Computed values

Task: estimate the DFT-PBEsol result for orthorhombic Ca2SnSe2S (Imm2).
Answer: minimum optical phonon frequency ω_min at the Γ point (imaginary modes negative) 56.96 cm^-1

Q: What does WC give for tetragonal Fe2CoZn (P4mm)?
A: The magnetic moment per atom is 1.58 μB per atom.

Q: What does DFT-PBEsol give for LiNbO2 (P63/mmc) (remark: without LO-TO splitting)?
A: The highest phonon wavenumber at q = 0 (without LO–TO splitting) is 706 cm^-1.

Task: estimate the DFT (r2SCAN) result for NbIrCo2 (P4/mmm) (-0.8% biaxial strain in the (110) plane) (remark: without LO-TO splitting).
Answer: highest phonon wavenumber at q = 0 (without LO–TO splitting) 247 cm^-1

Task: estimate the DFT-PBEsol result for monoclinic Ru3Al5 (P2/m).
Answer: electronic density of states near the Fermi level (within about 0.2 eV) 0.472 states/eV per atom, G_VRH 57.73 GPa, VRH-averaged elastic modulus E 149.8 GPa, polycrystalline Poisson's ratio ν (Hill average) 0.297, longitudinal sound velocity v_l (polycrystalline) 5.771 km/s and isotropic aggregate V_S 3.098 km/s

Q: What does hybrid DFT (HSE06) give for triclinic Zn2Hg2SeS3 (P1) (constrained to the Zn2Cd2SeS3 lattice) (remark: without LO-TO splitting)?
A: The highest phonon wavenumber at q = 0 (without LO–TO splitting) is 327 cm^-1.

Q: What does DFT-PBEsol give for tetragonal BaRh2P2 (I4/mmm)?
A: The elastic stiffness constant C33 is 122.8 GPa, the elastic stiffness constant C44 is 39.75 GPa, the polycrystalline Poisson's ratio ν (Hill average) is 0.267, the longitudinal sound velocity v_l (polycrystalline) is 4.892 km/s, the isotropic aggregate V_S is 2.760 km/s and the elastic Debye temperature θ_D is 341.7 K.
When it is measured, the Debye temperature is 268 K (polycrystal, calorimetric, T^3 term of the specific heat).

Task: estimate the MACE-MPA-0 (machine-learned potential) result for orthorhombic Cd5AuAg2 (Immm) (remark: doubtful: it relaxed to a cell whose proportions differ from the given one's by over 8%).
Answer: isotropic aggregate V_S 1.298 km/s and elastic Debye temperature θ_D 160.9 K